We ran r²SCAN + spin-orbit coupling on RbK2InCl6 (space group R3) and found that its electronic band gap at the r2SCAN+SOC level is 4.50 eV. We ran r²SCAN + spin-orbit coupling on La(BF4)3 (space group P63/m) and found that its electronic band gap at the r2SCAN+SOC level is 6.29 eV. We ran r²SCAN + spin-orbit coupling on C12H12O4 (space group C2/m) and found that its electronic band gap at the r2SCAN+SOC level is 4.77 eV. When Ba2Ag2AsP (space group P-6m2) is calculated with r²SCAN + spin-orbit coupling, the electronic band gap at the r2SCAN+SOC level is 0.44 eV. We ran r²SCAN + spin-orbit coupling on SrTiSi3O9 (space group P-6c2) and found that its electronic band gap at the r2SCAN+SOC level is 3.67 eV. When RbHSeO4 (space group P212121) is calculated with r²SCAN + spin-orbit coupling, the electronic band gap at the r2SCAN+SOC level is 4.71 eV. We ran r²SCAN + spin-orbit coupling on Li2CaZrCl8 (space group P-1) and found that its electronic band gap at the r2SCAN+SOC level is 3.49 eV. When PS (space group P21/c) is calculated with r²SCAN + spin-orbit coupling, the electronic band gap at the r2SCAN+SOC level is 2.50 eV. We ran r²SCAN + spin-orbit coupling on K2ZnCr2O8·2H2O (space group C2/c) and found that its electronic band gap at the r2SCAN+SOC level is 2.96 eV. When Ba8AgAs5 (space group I-4) is calculated with r²SCAN + spin-orbit coupling, the electronic band gap at the r2SCAN+SOC level is 1.14 eV. We ran r²SCAN + spin-orbit coupling on MgZn2Br6·6H2O (space group Immm) and found that its electronic band gap at the r2SCAN+SOC level is 4.25 eV. When RbInF4·2H2O (space group C2/c) is calculated with r²SCAN + spin-orbit coupling, the electronic band gap at the r2SCAN+SOC level is 5.84 eV. We ran r²SCAN + spin-orbit coupling on C12H18N4Se2 (space group C2/c) and found that its electronic band gap at the r2SCAN+SOC level is 3.23 eV. When CuGeSbO5 (space group C2/c) is calculated with r²SCAN + spin-orbit coupling, the electronic band gap at the r2SCAN+SOC level is 0.07 eV. We ran r²SCAN + spin-orbit coupling on Cs2BaCeSe4 (space group P2/m) and found that its electronic band gap at the r2SCAN+SOC level is 0.67 eV. When SrGa2Se2S2 (space group Cccm) is calculated with r²SCAN + spin-orbit coupling, the electronic band gap at the r2SCAN+SOC level is 2.58 eV. When Cd2PdCl8 (space group C2/m) is calculated with r²SCAN + spin-orbit coupling, the electronic band gap at the r2SCAN+SOC level is 1.48 eV. We ran r²SCAN + spin-orbit coupling on Y3TaO7 (space group P1) and found that its electronic band gap at the r2SCAN+SOC level is 3.90 eV. When Li4Ta3NbO12 (space group R3) is calculated with r²SCAN + spin-orbit coupling, the electronic band gap at the r2SCAN+SOC level is 4.06 eV. Experiment gives LiNb0.25Ta0.75O3 (alloy, R3c) a band gap of 4.18 eV (diffuse reflectance). We ran r²SCAN + spin-orbit coupling on TlPaCl6 (space group R-3) and found that its electronic band gap at the r2SCAN+SOC level is 2.32 eV. When MoN2 (space group P63/mmc) is calculated with r²SCAN + spin-orbit coupling, the electronic band gap at the r2SCAN+SOC level is 1.13 eV. We ran r²SCAN + spin-orbit coupling on BaIn2(P2O7)2 (space group C2/c) and found that its electronic band gap at the r2SCAN+SOC level is 5.02 eV. We ran r²SCAN + spin-orbit coupling on RbAgH2Cl4 (space group I222) and found that its electronic band gap at the r2SCAN+SOC level is 3.75 eV. When Sn2GeTe3 (space group Pm) is calculated with r²SCAN + spin-orbit coupling, the electronic band gap at the r2SCAN+SOC level is 0.07 eV. We ran r²SCAN + spin-orbit coupling on RbY(SO4)2 (space group P2/c) and found that its electronic band gap at the r2SCAN+SOC level is 6.55 eV. We ran r²SCAN + spin-orbit coupling on KLa(NH2)4 (space group C2/c) and found that its electronic band gap at the r2SCAN+SOC level is 3.12 eV. We ran r²SCAN + spin-orbit coupling on Tl2CaSnCl6 (space group R3) and found that its electronic band gap at the r2SCAN+SOC level is 3.29 eV. We ran r²SCAN + spin-orbit coupling on AgRhSe2 (space group P63/mmc) and found that its electronic band gap at the r2SCAN+SOC level is 0.31 eV. We ran r²SCAN + spin-orbit coupling on gamma-Sn3N4 and found that its electronic band gap at the r2SCAN+SOC level is 0.92 eV. Experiment gives it a band gap of 1.55 eV (γ, spinel). We ran r²SCAN + spin-orbit coupling on La2Pt2O7 (space group Fd-3m) and found that its electronic band gap at the r2SCAN+SOC level is 1.17 eV. We ran r²SCAN + spin-orbit coupling on Sr6ScGa(BO3)6 (space group R-3) and found that its electronic band gap at the r2SCAN+SOC level is 5.35 eV. We ran r²SCAN + spin-orbit coupling on CuNbF6 (space group P-31c) and found that its electronic band gap at the r2SCAN+SOC level is 0.86 eV.